Calculations on Ga8O5(BO4)(BO3)3 (Cm) with r2SCAN yield a mean atomic volume of 11.3 A^3/atom.
With r2SCAN, we obtain for chalcopyrite-type CuPN₂ a mean atomic volume of 9.5 A^3/atom.
With r2SCAN, we obtain for a (100)-oriented surface of HfNbO₄ (hafnium niobium oxide) (I4₁md) an ionization potential of 4.05 eV.
Calculations on Li₃Pd₂H₄ (lithium palladium hydride) (C2/m) with r2SCAN yield a mean atomic volume of 9.3 A^3/atom.
With r2SCAN, we obtain for a (001)-oriented surface of yttrium orthoaluminate perovskite a surface energy γ of 1.81 J/m2.
Calculations on Mg2CdSe3 (Cc) with HSE06 yield a theoretical band gap Eg of 2.85 eV.
Calculations on α-RbN3 (I4/mcm) with r2SCAN yield a ρ of 2.84 g/cm^3, a ΔE vs. competing phases of -30 meV per atom and a cohesive energy of 3.96 eV per atom. Measurements on RbN3 (I4/mcm) find a density of 2.79 g/cm³ (tetragonal, 298 K).
With AMSET (on r²SCAN's bands), we obtain for Cd5Te4Se (P3m1) a μn in the cell of 352.4 cm²/Vs and a μp in the cell of 67.9 cm²/Vs.
With r2SCAN, we obtain for AlIr2O6 (P321) (remark: the magnetic order is undecided) a magnetization M of 0.18 μ_B/atom.
With r²SCAN+DMFT at 600 K with a fixed double counting, paramagnetic, we obtain for HfNi5 (F-43m) (double counting: fixed, bands: r2scan, kelvin: 600) a theoretical paramagnetic-phase band gap from dynamical mean-field theory of 0.0 eV, a largest long-time local moment (z component, paramagnetic DMFT) of 0.26 μ_B and a largest unscreened (instantaneous) local moment along one axis within DMFT of 1.01 μ_B.
With PBEsol+DMFT at 600 K with a fixed double counting, paramagnetic, we obtain for CuAlCr₄S₈ (copper aluminum chromium sulfide) (F-43m) a theoretical paramagnetic-phase band gap from dynamical mean-field theory of 1.0 eV, a largest unscreened (instantaneous) local moment along one axis within DMFT of 3.34 μ_B and a long-time local moment from DMFT of 3.12 μ_B.
With r²SCAN+rVV10, we obtain for TeO3 (R-3c) a formation energy from the elements of -1.01 eV per atom. When TeO3 (R-3c) is measured, the formation enthalpy is -83.6 kcal/mol.
Calculations on Ca2GeO4 (Pnma) with HSE06 yield a theoretical band gap Eg of 5.46 eV.
Calculations on rock-salt yttrium bismuthide with G0W0 from HSE06 with spin-orbit coupling yield a signed inversion gap at the G0W0 level (negative when bands are inverted) of -0.04 eV and an energy margin of the topological classification (G0W0) of 0.04 eV.
Calculations on β'-Mo₉O₂₆ with r²SCAN+U yield an incompressibility of 99 GPa.
With r2SCAN, we obtain for the (211) surface of Sr2BeN2 (I4/mmm) a surface energy γ of 0.82 J/m2.
With derived from DFT (r²SCAN), we obtain for NaCuO (I4/mmm) a r²SCAN bandgap before the G₀W₀ correction of 1.67 eV.
Calculations on Ba2CaSeO6 (Fm-3m) with diffusion Monte Carlo on cohesion (with LDA's fixed nodes) yield a diffusion Monte Carlo cohesive energy of 4.86 eV per atom.
Calculations on La₂AlTe (lanthanum aluminum telluride) (Cmcm) with r²SCAN+rVV10 yield an incompressibility of 55 GPa.
With AFQMC on cohesion (against r²SCAN), we obtain for NaBC (P63/mmc) an AFQMC correction to the cohesive energy of -0.12 eV per atom.
Calculations on HfMnGe (hafnium manganese germanide) (P-62m) with r2SCAN yield a formation energy from the elements of -0.63 eV per atom.
Calculations on SrCu₂O₂ (strontium copper oxide) (I4₁/amd) with PBEsol yield a theoretical band gap Eg of 1.73 eV. Experimentally, SrCu2O2 (I41/amd) has a band gap of 3.3 eV.
Calculations on CdI2-type zirconium diselenide with vdW-DF3-opt2 yield a magnetization M of 0.00 μ_B/atom.
Calculations on MgB2O4 (Pbcn) with r2SCAN yield a mean atomic volume of 9.7 A^3/atom.
Calculations on Sn₅S₆ (tin sulfide) (P-1) (start: HSE06) with GW (G0W0 from HSE06) yield a theoretical band gap Eg of 1.49 eV.
Calculations on PbMoF₆ (lead molybdenum fluoride) (P-1) with HSE06 yield a theoretical smallest valence-to-conduction band separation at the same k-point of 2.30 eV.
Calculations on a (110)-oriented surface of Heusler Co₂TiGe with r2SCAN yield an E_vac − EF of 4.38 eV.
With r²SCAN+rVV10, we obtain for stibnite antimony trisulfide (Pnma) a ρ of 4.56 g/cm^3, a ΔE vs. competing phases of -68 meV per atom and a cohesive energy of 3.28 eV per atom. Experiment gives Sb2S3 (Pnma) a density of 4.6 g/cm³ (black, 298 K) and a cohesive energy of 3.12 eV per atom (heats of formation).
With r2SCAN, we obtain for intermetallic Pt₇Cu (Fm-3m) a ρ of 19.95 g/cm^3, a ΔE vs. competing phases of -10 meV per atom, a cohesive energy of 5.52 eV per atom and a DOS at the Fermi level of 1.17 per eV per atom. Experimentally, it has a density of 19.958 g/cm³ (kitagohaite, Ca7Ge type, calculated from X-ray cell).
Calculations on a (001)-oriented surface of Bi₃O₂S₃ (I4/mmm) with r²SCAN+rVV10 yield a surface energy γ of 0.30 J/m2.
Calculations on chromium tritelluride (P2₁/c) with r2SCAN (remark: the magnetic order is undecided) yield a magnetization M of 0.75 μ_B/atom.
With HSE06, we obtain for Ag2GaBSe4 (P1) a K_HSE06 of 64.5 GPa, an elastic shear modulus μ at the HSE06 level of 21 GPa and an elastic modulus E at the HSE06 level of 57 GPa.